| compound | space group | system | method | remark | result | observed |
|---|---|---|---|---|---|---|
| NiFe | P4/nmm | - | r2SCAN | - | N(E) within ~0.2 eV of EF 0.850 states/eV per atom; mean Fermi speed 3.394 10⁵ m/s; spin polarization near the Fermi level -65.90 %; highest spin magnetic moment among all atomic sites 2.839 μ_B | Fe0.5Ni0.5 (alloy, Fm-3m): ordered moment 2.6 μB (for Fe, neutron diffraction and magnetometry) |
| MoGeSi | P4/mmm | +0.75% biaxial strain in the (001) plane | PBE | - | N(E) within ~0.2 eV of EF 0.153 states/eV per atom; ΔE vs. the undeformed cell 1.917 meV/atom; mean in-plane normal stress in the tension-positive convention 2.995 GPa | - |
| RuFe | P4/mmm, no. 123 | [100] axis strained uniaxially by +1% | PW91+SOC | doubtful | N(E) within ~0.2 eV of EF 1.336 states/eV per atom; mean Fermi speed 4.441 10⁵ m/s | - |
| NiAs-type TiAs | P63/mmc | +0.8% biaxial strain in the (0001) plane | PBEsol | - | N(E) within ~0.2 eV of EF 0.785 states/eV per atom; mean Fermi speed 3.030 10⁵ m/s; ΔE vs. the undeformed cell 0.474 meV/atom; mean in-plane normal stress in the tension-positive convention 1.172 GPa | - |
| Sr2IrO4 | I4/mmm | on the lattice of Sr2HfO4 | MS2 | - | N(E) within ~0.2 eV of EF 0.405 states/eV per atom; spin polarization near the Fermi level -69.33 %; highest spin magnetic moment among all atomic sites 0.720 μ_B | unstrained Sr2IrO4 (tetragonal layered perovskite, I41/acd): ordered moment 0.36 μB (single crystal, for Ir, single-crystal neutron scattering) |
| VWN2 | P4/mmm, no. 123 | - | PBEsol | doubtful | N(E) within ~0.2 eV of EF 0.706 states/eV per atom; mean Fermi speed 4.670 10⁵ m/s | - |
| Al2CuNi | P4/mmm, no. 123 | - | PBEsol | - | N(E) within ~0.2 eV of EF 0.236 states/eV per atom | - |
| Ge2NbAsTe5 | P3m1, no. 156 | - | optB88-vdW | - | N(E) within ~0.2 eV of EF 0.555 states/eV per atom | - |
| Heusler GaNi2Ti | - | - | rev-vdW-DF2 | - | N(E) within ~0.2 eV of EF 0.851 states/eV per atom; mean Fermi speed 2.848 10⁵ m/s | - |
| VMoN2 | P3m1 | on the lattice of NbMoN2 | r2SCAN | - | N(E) within ~0.2 eV of EF 0.455 states/eV per atom | - |
| NiPdPtCo | Pmmm, no. 47 | - | PBEsol | - | N(E) within ~0.2 eV of EF 1.396 states/eV per atom; mean Fermi speed 2.809 10⁵ m/s; spin polarization near the Fermi level -67.60 %; highest spin magnetic moment among all atomic sites 1.909 μ_B | - |
| Ni2PdPt | C2/m, no. 12 | - | WC | - | N(E) within ~0.2 eV of EF 1.470 states/eV per atom; mean Fermi speed 2.619 10⁵ m/s; spin polarization near the Fermi level -70.03 %; highest spin magnetic moment among all atomic sites 0.827 μ_B | - |
| Al4NiPt2Ir | Pmm2, no. 25 | - | PBEsol | - | N(E) within ~0.2 eV of EF 0.336 states/eV per atom | - |
| AuNi | R-3m, no. 166 | - | AM05 | - | N(E) within ~0.2 eV of EF 1.236 states/eV per atom; mean Fermi speed 2.907 10⁵ m/s; spin polarization near the Fermi level -61.55 %; highest spin magnetic moment among all atomic sites 0.358 μ_B | - |
| Ir3Zr2Li3B | R3m, no. 160 | [0001] axis strained uniaxially by -2.25% | PBEsol | - | N(E) within ~0.2 eV of EF 0.579 states/eV per atom; ΔE vs. the undeformed cell 4.488 meV/atom; uniaxial normal stress (compression negative) -4.431 GPa | - |
| Si4GeC3 | P-43m, no. 215 | under biaxial strain of -3% in the (001) plane | MS2 | - | N(E) within ~0.2 eV of EF 0.111 states/eV per atom | - |